First-principles data

Formula; Space group; System; expt.; Functional; Theoretical bandgap [eV]
KY2CuS4; Cmcm, No. 63; biaxially strained by -1% in the (001) plane; -; HSE06; 1.8
MgCd3Se4; Amm2, No. 38; under uniaxial strain of +3% in the [100] direction, other dimensions fixed; -; HSE06@PBE; 1.6
SnSSe; -; 2D sheet, uniaxially strained in-plane by +2.25%, normal to a shortest lattice vector; -; PBE; 0.7
GaAl3N4; Pmm2, No. 25; -; Al0.75Ga0.25N (alloy, wurtzite, P63mc): band gap = 5.25 eV (film, 300 K, deep-UV photoluminescence); r2SCAN+rVV10; 2.8
CuScO2 (copper scandium oxide); P3m1, No. 156; cell parameters taken from CuGaO2; unstrained CuScO2 (phase not stated): optical gap = 3.3 eV; LDA; 0.0
ScZnAlC2; P-4m2, No. 115; under 4 GPa; -; HSE06; 1.4
rutile-type silicon dioxide; -; [100]–[001] shear strain: +2.4%; unstrained SiO2 (P42/mnm): optical gap = 8.75 eV (single crystal, 290 K, optical absorption threshold); WC; 5.6
CdZnSn4O10; Amm2, No. 38; -; -; HSE06@PBE; 2.4
YAlN2; P4/mmm, No. 123; -; -; r2SCAN; 1.0
Hf5NbN6; C2/m, No. 12; -; -; PBEsol; 0.0
CrMnO4; P21/m; +1.6% uniaxial strain along [001], other dimensions held; -; PBEsol; 0.0
CoNi3Si8; Pm-3m, No. 221; biaxially strained by +1.5% in the (001) plane; -; PBEsol; 0.0